When Ge<sub>3</sub>HfO<sub>8</sub> in Immm, #71 (-0.75% uniaxial strain along [010]) is calculated with HSE06@PBE, the calculated lowest direct bandgap is 3.428 eV.

We ran PBE on LaPdGa<sub>2</sub> in Cmmm, #65 and found that its V/N is 21.7 Å³/atom.

We ran r²SCAN on AuCu<sub>2</sub>Sn<sub>3</sub> in Cm, #8 (-1.5% biaxial strain in the (001) plane) and found that its first-shell Cu bond distance (max.) is 2.939 Å and its out-of-plane strain ε<sub>⊥</sub> for the (001) orientation is 1.642 %.

When alpha-silicon nitride in P31c, #159 (-1.5% uniaxial strain along [0001]) is calculated with PBEsol, the V/N is 10.4 Å³/atom. Measurements on unstrained Si3N4 (P31c) find a volume of 10.49 Å³/atom (diffraction).

When HfZrO4 in P-4m2 (+0.5% biaxial strain in the (001) plane) is calculated with WC, the V/N is 11.1 Å³/atom.

We ran PBE on NbFe<sub>6</sub>Ge<sub>6</sub> in P6/mmm, #191 (+3% shear strain between [1-100] and [0001]) and found that its average nearest-neighbor distance is 2.498 Å, its minimum first-shell coordination distance d<sub>min</sub> of Nb is 2.730 Å and its first-shell Nb bond distance (max.) is 3.275 Å.

When yttrium nickel borocarbide in I4/mmm, #139 (+3% biaxial strain in the (110) plane) is calculated with MACE-MPA-0 (machine-learned potential), the V/N is 11.3 Å³/atom.

When Ni<sub>3</sub>Sb<sub>2</sub>PBr in C2, #5 is calculated with PBEsol, the cell length a is 11.08 Å, the b lattice parameter is 7.804 Å, the lattice constant c is 7.821 Å, the ρ is 7.333 g/cm³, the average nearest-neighbor distance is 2.323 Å and the β (conventional cell) is 134.7 °.

We ran PBEsol on a sheet of BN (-1.5% biaxial strain in its plane) (remark: doubtful) and found that its electron affinity is 1.08 eV.

When Mg<sub>4</sub>As<sub>2</sub>O<sub>9</sub> in P-3c1, #165 (-3.6% biaxial strain in the (0001) plane, other dimensions held) is calculated with r²SCAN, the calculated lowest direct bandgap is 4.336 eV.

We ran r²SCAN on CrTeO6 in P4/mbm and found that its V/N is 12.1 Å³/atom.

When L12 YTl<sub>3</sub> is calculated with r²SCAN, the Fermi-surface average of v<sub>F</sub> is 6.791 10⁵ m/s.